Task: estimate the vdW-DF-cx result for chromia (Cr2O3) (R-3c).
Answer: lattice parameter a 4.873 Å and unit cell dimension c 13.734 Å
In experiments on it, a = 4.96, c = 13.587 Å (powder, 293 K).

Q: What does DFT (PBEsol) give for lithium iodide (LiI) (Fm-3m)?
A: The lattice parameter a is 5.903 Å.
As measured, LiI (Fm-3m) has a = 6 Å (rock salt, X-ray diffraction).

Q: What does AM05 give for K2CuIn3Se6 (C2/c)?
A: The lattice parameter a is 11.533 Å, the unit-cell parameter b is 11.550 Å, the unit cell dimension c is 21.553 Å and the lattice angle β is 97.85 °.

Task: estimate the vdW-DF3-opt2 result for BaSnS2 (P2_1/c).
Answer: lattice parameter a 6.094 Å, unit-cell parameter b 12.126 Å, unit cell dimension c 6.241 Å and lattice angle β 96.85 °
In the lab, it shows a = 6.092, b = 12.162, c = 6.246 Å (monoclinic, P21/c setting, powder XRD, on the paper's own axes).

Q: What does r2SCAN meta-GGA give for rock-salt CrN (Fm-3m)?
A: The lattice parameter a is 4.142 Å.
Experiment gives it a = 4.14 Å (fcc metal lattice, 298 K).

Q: What does optB88-vdW give for stephanite (Ag5SbS4)?
A: The lattice parameter a is 7.855 Å, the unit-cell parameter b is 12.391 Å and the unit cell dimension c is 8.797 Å.
As measured, it has a = 7.84, b = 12.47, c = 8.54 Å (diffraction, on the paper's own axes).

Task: estimate the HSE06 hybrid DFT result for Hf3Si2 (P4/mbm).
Answer: lattice parameter a 6.981 Å and unit cell dimension c 3.666 Å
Experiment gives Hf3Si2 (P4/mbm) a = 6.982 Å (powder, Debye-Scherrer X-ray diffraction).

Q: What does BLYP give for cubic silver phosphate?
A: The lattice parameter a is 6.204 Å.
In experiments on it, a = 6.004 Å (diffraction structure determination).

Q: What does HSE06 hybrid DFT give for Ruddlesden-Popper Sr2TiO4 (I4/mmm)?
A: The lattice parameter a is 3.882 Å and the unit cell dimension c is 12.550 Å.
As measured, Sr2TiO4 (I4/mmm) has a = 3.88, c = 12.6 Å (K2NiF4 type, X-ray diffraction).

Task: estimate the HSE06+D3 result for alpha-PbAlO(BO3).
Answer: lattice parameter a 6.918 Å, unit-cell parameter b 5.703 Å and unit cell dimension c 7.991 Å
Experiment gives it a = 6.921, b = 5.713, c = 8.021 Å (295 K, powder neutron diffraction, on the paper's own axes).

Q: What does RPBE give for cerium(III) oxide (Ce2O3) (P-3m1)?
A: The lattice parameter a is 3.866 Å and the unit cell dimension c is 6.166 Å.
In experiments on it, a = 3.889, c = 6.054 Å (La2O3 type).

Task: estimate the vdW-DF2 result for orthorhombic calcium silicon nitride.
Answer: lattice parameter a 5.224 Å, unit-cell parameter b 10.392 Å and unit cell dimension c 14.973 Å
In the lab, CaSiN2 (Pbca) shows a = 5.123, b = 10.207, c = 14.823 Å (150 K, diffraction, on the paper's own axes).